Calculated properties

1. Co2TeO3Cl2 in No. 11: r2SCAN+U+rVV10 largest local moment 2.58 μB, saturation magnetisation μ_0M_s 0.00 T
2. Fe2RhSi in F-43m: DFT (r2SCAN) largest local moment 3.02 μB, saturation magnetisation μ_0M_s 1.24 T, spin polarization ratio at the Fermi energy (absolute value) 32 %, ferromagnetic stabilization energy relative to the lowest competing magnetic order 84 meV per magnetic atom
3. potassium manganese chloride in No. 140: r2SCAN+U+rVV10 largest local moment 4.46 μB, saturation magnetisation μ_0M_s 0.00 T, ferromagnetic stabilization energy relative to the lowest competing magnetic order -38 meV per magnetic atom [experimental value: KMnCl3 (β, Pnma): ordered moment 3.78 μB (for Mn, spiral magnetic structure)]
4. Sc2Co3Si5 (scandium cobalt silicide) in No. 15: DFT (r2SCAN) (remark: the magnetic order is undecided) largest local moment 0.49 μB, saturation magnetisation μ_0M_s 0.00 T, spin polarization ratio at the Fermi energy (absolute value) 0.0 %, ferromagnetic stabilization energy relative to the lowest competing magnetic order -3 meV per magnetic atom
5. LiNi3FeO5 in Cm: r2SCAN+U largest local moment 3.93 μB, saturation magnetisation μ_0M_s 0.00 T, ferromagnetic stabilization energy relative to the lowest competing magnetic order -109.4 meV per magnetic atom
6. CrI3O9 in No. 173: r2SCAN+rVV10 (remark: the magnetic order is undecided) largest local moment 2.37 μB, saturation magnetisation μ_0M_s 0.19 T, ferromagnetic stabilization energy relative to the lowest competing magnetic order 0.0 meV per magnetic atom
7. LiMnTe2 in Pnnm: DFT (r2SCAN) largest local moment 4.11 μB, saturation magnetisation μ_0M_s 0.48 T, spin polarization ratio at the Fermi energy (absolute value) 94 %, ferromagnetic stabilization energy relative to the lowest competing magnetic order 70.2 meV per magnetic atom
8. Li2Ni3Co2O8 (lithium nickel cobalt oxide) in No. 2: DFT (r2SCAN) largest local moment 2.74 μB, saturation magnetisation μ_0M_s 0.00 T, spin polarization ratio at the Fermi energy (absolute value) 100 %, ferromagnetic stabilization energy relative to the lowest competing magnetic order -38 meV per magnetic atom
9. Th3P4-type U3As4 in I-43d: DFT-PBE largest local moment 1.81 μB, saturation magnetisation μ_0M_s 0.46 T, spin polarization ratio at the Fermi energy (absolute value) 99 %, ferromagnetic stabilization energy relative to the lowest competing magnetic order 95 meV per magnetic atom [experimental value: ordered moment 1.82 μB (for U, neutron diffraction), saturation moment per atom 0.784 μB (Th3P4 type)]
10. FeCr2O7 (iron chromium oxide) in No. 5: PBE+U largest local moment 3.44 μB, saturation magnetisation μ_0M_s 0.00 T, ferromagnetic stabilization energy relative to the lowest competing magnetic order -9 meV per magnetic atom
11. oxygen in No. 139: r2SCAN+D4 largest local moment 0.55 μB, saturation magnetisation μ_0M_s 0.00 T, ferromagnetic stabilization energy relative to the lowest competing magnetic order -29 meV per magnetic atom
12. BaSr3MnO5 in Pmmn: r2SCAN+U largest local moment 3.90 μB, saturation magnetisation μ_0M_s 0.00 T, ferromagnetic stabilization energy relative to the lowest competing magnetic order -61.2 meV per magnetic atom
13. ZrEuSiO5 in No. 15: r2SCAN+rVV10 (remark: the magnetic order is undecided) largest local moment 6.63 μB, saturation magnetisation μ_0M_s 0.77 T, ferromagnetic stabilization energy relative to the lowest competing magnetic order 0.0 meV per magnetic atom
14. beta-manganese dioxide: r2SCAN+U largest local moment 2.52 μB, saturation magnetisation μ_0M_s 0.00 T, ferromagnetic stabilization energy relative to the lowest competing magnetic order -31 meV per magnetic atom [experimental value: ordered moment 2.34 μB (rutile, for Mn, neutron scattering)]
15. Cr2Te2I in No. 62: r2SCAN+rVV10 largest local moment 3.67 μB, saturation magnetisation μ_0M_s 0.61 T, spin polarization ratio at the Fermi energy (absolute value) 100 %, ferromagnetic stabilization energy relative to the lowest competing magnetic order 31.3 meV per magnetic atom
16. Ce-Pt-In compound Ce2PtIn8 in No. 123: DFT (r2SCAN) largest local moment 0.97 μB, saturation magnetisation μ_0M_s 0.00 T, spin polarization ratio at the Fermi energy (absolute value) 0.0 %, ferromagnetic stabilization energy relative to the lowest competing magnetic order -7 meV per magnetic atom